DFT results

Mg₂AsI (No. 160), (11-20) surface plane, t_film = 8.8 Å by HSE06@PBE → calculated smallest direct gap 2.191 eV
AuSn₄, (001)-oriented slab, ~10 Å thick, outermost Sn replaced by Sb by DFT (PBE) → density of states within about 0.2 eV of the Fermi level 0.408 states/eV per atom
Ge₃Si₃N₈ (No. 146), neutral point defect v_N (next to 2 Ge and 1 Si), 28 atoms/cell by DFT (PBE) → net spin moment of the cell 1 μB, largest spin moment on one atom 0.173 μB
WMoSe₄ (No. 51), atomically thin sheet, thickness of 4 layers by PBE+D3(BJ) → ionization potential 4.89 eV
CsCl-type YCu, (110) surface plane, t_film = 7.3 Å by PW91 (remark: doubtful: it includes the strain energy of another functional's geometry) → surface energy 1.30 J/m²
Cd₅HgSe₅Te (No. 156), neutral point defect Te_Se (site 5 of 5), 36 atoms/cell by DFT (PBEsol) → mean outward shift of the defect site's first shell of neighbours 0.139 Å, largest shift of a host atom 0.144 Å
L12 FeNi₃, (111) surface plane, t_film = 8.1 Å by DFT (PBEsol) → mean distance to the nearest neighbour 2.416 Å, distance between the film's outermost nuclei 5.978 Å, shortest distance between two atoms 2.393 Å
SnGeSeTe (No. 26), atomically thin sheet, layer count 1 by rev-vdW-DF2 (remark: doubtful) → electron affinity 3.52 eV
CSi₅ (No. 156), neutral point defect v_Si (site 5 of 5), 24 atoms/cell by DFT-LDA (remark: doubtful) → density of states within about 0.4 eV of the Fermi level 0.239 states/eV per atom
Pd₂GeSi (No. 31), (100) surface plane, t_film = 8.7 Å by r2SCAN meta-GGA → work function 4.64 eV
FeAl (Pm-3m), (110) surface, 6.1 Å film by DFT (PBE) → surface energy 2.05 J/m²
Bi2O2Te, (101) film, about 8 Å thick (on the ordered crystal's own axes), with La for the outermost Bi by PBEsol+D3(BJ) → electron affinity 1.20 eV
Ni₂GeSi (No. 26), (010) surface plane, t_film = 11.5 Å by r2SCAN+rVV10 → calculated band gap 0.00 eV
WTe2 (Pmn21), sheet, 1 layer by rVV10 → work function 4.49 eV [observed: WTe2 (Pmn21): work function = 4.9 eV ((001) face, laser ARPES)]
LuCrO3 (Pnma), (100) surface, 8.2 Å film by DFT (PBEsol) (remark: not the ground state) → largest spin moment on one atom 2.267 μB
Pb₂CGe (No. 160), (11-20) surface plane, t_film = 9.9 Å by DFT-LDA (remark: doubtful: it includes the strain energy of another functional's geometry) → surface energy 1.08 J/m²